## HfZrS4 (P2/m)
PBE+D3(BJ) results
remark: doubtful
εs: 34.3

## tetragonal SiO2 (I-4), biaxial ε∥ = -0.75%, (110) plane
HSE06@PBE results
theoretical electronic band gap: 7.49 eV
experimental value: unstrained SiO2 (quartz, P3121): band gap = 9.0 eV (approximate)

## orthorhombic RuCa2O4 (Cmce)
DFT-PBE results
remark: doubtful: it includes the strain energy of another functional's geometry
E_f: -2.08 eV per atom

## Ta3Se2S4, 2D sheet, at the lattice parameters of Mo3Se2S4
DFT-PBEsol results
E_vac − EF: 5.61 eV

## orthorhombic TiBaO3 (Amm2)
DFT-PBE results
theoretical direct band gap: 2.876 eV
experimental value: TiBaO3 (tetragonal, P4mm): smallest direct gap = 3.13 eV (single crystal, 298 K, from k^2 extrapolation, optical absorption edge)

## orthorhombic Al5InP2As4 (Pmm2), biaxial ε∥ = +1.2%, (010) plane
DFT-PBEsol results
longest In bond length in the first coordination shell: 2.605 Å
strain along the (010) plane normal: -0.751 %

## hexagonal Ta5C6 (P63/mcm)
DFT-PBEsol results
DOS near EF (about ±0.4 eV): 0.310 states/eV per atom

## Sc4Al3Ru (Im-3m)
DFT-PBE results
DOS near EF (about ±0.2 eV): 0.601 states/eV per atom
modulus of rigidity (Hill average): 56.30 GPa
Young's modulus (Voigt–Reuss–Hill average): 140.6 GPa
second-order elastic constant C11: 128.6 GPa
second-order elastic constant C12: 75.69 GPa
second-order elastic constant C44: 92.83 GPa

## cubic AgPO3 (Fd-3m)
SevenNet-0+D3(BJ) (machine-learned potential) results
volume per atom: 10.1 A^3/atom
experimental value: AgPO3 (P21/c): volume = 13.24 Å³/atom (293 K, diffraction)

## trigonal Zn2SbI (P3m1)
PBE+D3(BJ) results
theoretical density: 5.101 g/cm^3
⟨dNN⟩: 2.635 Å
cell parameter a: 4.433 Å
lattice constant c: 7.258 Å
mean Sb-site bond distance (CN = 4): 2.562 Å

## HfO2 (Fm-3m), on the lattice of CeO2
DFT-PBE results
theoretical electronic band gap: 3.34 eV
experimental value: unstrained HfO2 (P21/c): band gap = 5.9 eV

## rhombohedral CdCaLi4Ge2 (R-3m)
revPBE results
DOS near EF (about ±0.2 eV): 0.235 states/eV per atom